Simulation summary

| Compound | Symmetry | Case | Theory | Remark | Volume [Å³/atom] | observed |
|---|---|---|---|---|---|---|
| tetragonal Ag4Cu3 | I4/mmm | - | r2SCAN meta-GGA | - | 14.8 | - |
| rhombohedral MgHg3S4 | R3m | +3% (11-20) biaxial strain | r2SCAN meta-GGA | - | 26.0 | - |
| triclinic C6H10Cl4N4Pt | P-1 | pressure: 1.5 GPa | HSE06+D3 | - | 11.6 | C6H10Cl4N4Pt (P-1) at ambient pressure: volume 12.15 Å³/atom (293 K, diffraction) |
| rhombohedral ZnSn4Se5 | R-3m | - | PET-OMat-S (machine-learned potential) | - | 26.0 | - |
| orthorhombic PbCd2SnSe4 | Pmmm | - | r2SCAN meta-GGA | - | 25.6 | - |
| monoclinic ZrSe3 (zirconium triselenide) | P21/m | +3% (001) biaxial strain | r²SCAN+D3(BJ) | - | 25.0 | unstrained ZrSe3 (P21/m): volume 23.89 Å³/atom (diffraction) |
| orthorhombic C4H6Se2 | Fdd2 | - | PBEsol+D3(BJ) | - | 12.2 | - |
| monoclinic Mg2CuHg3O6 | C2/m | - | r2SCAN meta-GGA | - | 13.3 | - |
| tetragonal Ti3Ru2Fe | P4/mmm | pressure: 12 GPa | MACE-MPA-0 (machine-learned potential) | - | 13.4 | - |
| rhombohedral NiAl (nickel monoaluminide) | R-3m | - | SevenNet-0 (machine-learned potential) | - | 12.5 | NiAl (Pm-3m): volume 11.96 Å³/atom (diffraction) |
| C14H4S12 | P21 | -0.8% uniaxial strain along [100] | rVV10 | doubtful: the cell isn't fully relaxed | 15.7 | unstrained C14H4S12 (P21): volume 16.21 Å³/atom (210 K, diffraction) |
| tetragonal Ni2HgGa | P42/mmc | - | r2SCAN meta-GGA | - | 13.7 | - |
| BeMg3Te4 | P-4m2 | - | r2SCAN meta-GGA | - | 30.7 | - |
| Pd4Co5 | I4/mmm | - | DFT (PBEsol) | - | 12.4 | - |
| orthorhombic Ge3Sn2SeTe4 | Imm2 | +2% (001) biaxial strain | r2SCAN meta-GGA | - | 29.8 | - |
| hexagonal tantalum disilicide | - | under uniaxial strain of +1% in the [11-20] direction | MACE-MPA-0 (machine-learned potential) | - | 14.5 | unstrained TaSi2 (P6422): volume 14.47 Å³/atom (diffraction) |
| rhombohedral Ti3FeTe6 | R-3 | - | DFT (PBEsol) | - | 22.1 | - |
| orthorhombic ZrTaMo2S8 | Pmm2 | +1% (010) biaxial strain | GFN1-xTB (tight binding) | doubtful: it relaxed to a cell whose proportions differ from the given one's by over 8% | 18.5 | - |
| Pb2CdSnTe4 | R3m | -1% uniaxial strain along [0001] | PET-OMat-S (machine-learned potential) | - | 33.0 | - |
| β-tin | I41/amd | - | DFT-LDA | - | 26.7 | volume 27.06 Å³/atom (298 K, diffraction) |
| Sr2PtCoSi2 | P-4m2 | - | r2SCAN meta-GGA | - | 23.9 | - |
| trigonal Hg3ZnS2Se2 | P3m1 | - | DFT-LDA | - | 24.8 | - |
| trigonal Cd3Be5S4Se4 | P3m1 | pressure: 4 GPa | r2SCAN meta-GGA | - | 18.6 | - |
| rhombohedral In5AsSb4 | R-3m | - | DFT (PBEsol) | - | 26.5 | - |
| orthorhombic NiAg3O6 | Cmmm | - | vdW-DF | - | 13.6 | - |
| wurtzite magnesium telluride | - | - | PET-MAD-S 1.6+D3(BJ) (machine-learned potential) | - | 33.2 | volume 33.00 Å³/atom (diffraction) |
| monoclinic SrY2Se4 | P2/m | - | SCAN | - | 30.3 | - |
| tetragonal Ba2FePbS6 | P4/mmm | - | DFT-LDA | - | 23.5 | - |
| hexagonal ZrRhGa | P-6m2 | - | SevenNet-l3i5 (machine-learned potential) | - | 17.5 | - |
| Ruddlesden–Popper Li2SrNb2O7 | I4/mmm | +1% (001) biaxial strain | PET-MAD-S 1.6 (machine-learned potential) | - | 11.8 | unstrained Li2SrNb2O7 (I4/mmm): volume 11.76 Å³/atom (diffraction) |
| orthorhombic Cr2Ir | Cmcm | -1.5% (001) biaxial strain | r2SCAN meta-GGA | - | 12.4 | - |
| monoclinic CdZn4Se3Te2 | Cm | -0.8% (001) biaxial strain | r2SCAN meta-GGA | - | 25.9 | - |